Crystal	Space group	System	expt.	Theory	Remark	Result
In2Ga5As7	P1	neutral As-on-Ga antisite (site 3 of 5), 28-atom cell	-	DFT-PBE	doubtful	M$_{tot}$ per cell 0.082 μB
BeSnAs2	R3m	(11-20) surface, 4.0 Å film	-	BLYP+D3(BJ)	-	E$_{vac}$ − E$_{VBM}$ 4.8 eV
WMoO6	Pm	sheet, 1 layer	-	rev-vdW-DF2	doubtful	E$_{vac}$ − E$_{VBM}$ 8.4 eV
anti-CdI2-type Ag$_{2}$F	-	fluorine-site carbon, doped with 25% carbon	-	DFT (r2SCAN)	doubtful	DOS within ~0.4 eV of E$_{F}$ 0.377 states/eV per atom
In$_{2}$Ga$_{2}$SbAs$_{3}$	No. 6	-	-	DFT-PBE	-	mass per unit volume 5.246 g/cm3; ⟨d$_{NN}$⟩ 2.587 angstrom; lattice constant a 7.466 angstrom; b 4.301 angstrom; unit cell dimension c 14.32 angstrom; interaxial angle β in the conventional cell 100.0 degrees
TaRu	No. 166	tantalum-site niobium, site fraction 1/16	-	DFT-PBEsol	-	lattice constant a 2.913 angstrom; unit cell dimension c 12.84 angstrom; average bond length at the dopant site (12 nearest neighbors) 2.821 angstrom; lattice volume change on a per-atom basis -0.067 %
Au2CuSn3	P-31m	-	-	WC	-	formation energy from the elements -0.2 eV per atom
In$_{4}$NP$_{2}$As	No. 160	neutral indium vacancy (next to 1 N), 32 atoms per supercell	-	DFT-PBE	-	max. atomic spin moment m$_{s}$ 0.569 μB
pyrite PdSe$_{2}$	-	(100) surface, d$_{slab}$ = 12.4 Å	PdSe2 (puckered pentagonal layered, Pbca): work function 4.88 eV (film, 20 layers, Kelvin probe force microscopy)	DFT-PBEsol	-	vacuum work function 4.9 eV
NbWSTe3	P3m1	neutral Te interstitial, 24-atom cell	-	rev-vdW-DF2	doubtful: the cells may differ in a second way, such as a distortion that only some of them made, so their differences needn't come from the stated change	maximum host-atom displacement Δr$_{max}$ 1.240 angstrom
BaCaZr$_{2}$O$_{6}$	No. 44	(100) surface, d$_{slab}$ = 8.8 Å	-	AM05	-	E$_{vac}$ − E$_{VBM}$ 5.7 eV
β-ZrNCl	-	2D slab, 2 layers thick	bulk ZrNCl (R-3m): smallest direct gap 3.4 eV (at an unstated temperature, by optical absorption)	DFT (LDA)	-	theoretical minimum direct band gap 2.073 eV